formula; space group; system; method; remark; ionization energy [eV]; experimental value
(110)-oriented orthorhombic N2 O1 Ti2 surface; Cmc2_1; 20.5-Å-thick slab; PBE; -; 4.6; -
rhombohedral In2 S1 Se1; R3m; sheet, 2-layer stack; PBE+D3(BJ); doubtful; 6.0; -
(100)-oriented orthorhombic Hf1 O4 Si1 surface; Pmn2_1; 6.0-Å-thick slab; PBEsol; -; 7.2; -
GeSiO4; P21212; (010) surface, 7.0 Å film; MS2; -; 7.4; -
MgSnO3; -; (0001) film, about 10 Å thick; revPBE+D3; -; 5.9; -
Hf1 S1 Se2 Te1 Zr1; -; sheet; rev-vdW-DF2; doubtful; 5.0; -
(11-20)-oriented rhombohedral Au1 In1 Sb2 surface; R3m; 6.8-Å-thick slab; PBE; -; 4.2; -
GeSb2Se2Te2; R3m; sheet, 2 layers; HSEsol; doubtful: the step to a band edge, which was taken from another method's bands, may not hold here; 4.9; -
(100)-oriented orthorhombic Cd1 Hg1 Te3 Zn1 surface; Imm2; 9.0-Å-thick slab; RPBE; -; 5.0; -
LiCuBr2; P-4m2; sheet, 1 layer; rSCAN; -; 5.7; -
monoclinic Hf1 Pt1 S1 Se3; Pm; sheet, 2-layer stack; PBE+D3(BJ); doubtful; 5.2; -
Al2 B1 N3; -; sheet; HSE06@PBE; -; 6.2; -
3R-MoS2; R3m; sheet, 3 layers; LDA; doubtful; 5.6; MoS2 (2H monolayer, P63/mmc): ionisation energy 6.02 eV (monolayer, UPS)
(11-20)-oriented trigonal B1 In1 P1 Sb1 surface; P3m1; 5.8-Å-thick slab; PBE0@PBE; -; 5.5; -
(010)-oriented monoclinic Al1 N3 Sc2 surface; C2/c; 13.9-Å-thick slab; PBEsol; -; 3.9; -
Bi3 S4 Sb3 Se5; -; sheet; LAK; doubtful; 5.8; -
pyrite-type PtP2; Pa-3; (001) surface, 5.7 Å film; PBE; -; 5.4; -
(11-20)-oriented rhombohedral B2 N1 P1 surface; R3m; 5.8-Å-thick slab; HSEsol; -; 5.9; -
(11-20)-oriented trigonal Al1 As2 Ga1 surface; P3m1; 10.0-Å-thick slab; r²SCAN; -; 5.5; -
TiSnO4; Pmn21; (100) surface, 9.2 Å film; PBEsol+U; -; 6.2; -
As1 Ga1; -; (110) film, thickness ~10 Å, Sb replacing the outermost As atoms; HSE06@PBE; -; 4.8; -
BiSb3Te6; Pm; sheet, 2 layers; HSE06; -; 4.9; -
(001)-oriented orthorhombic BaCl2 surface; -; 4.7-Å-thick slab; PBEsol+D3; -; 8.0; -
ZnCl2; Pna21; (100) surface, 9.6 Å film; PBEsol; -; 7.1; -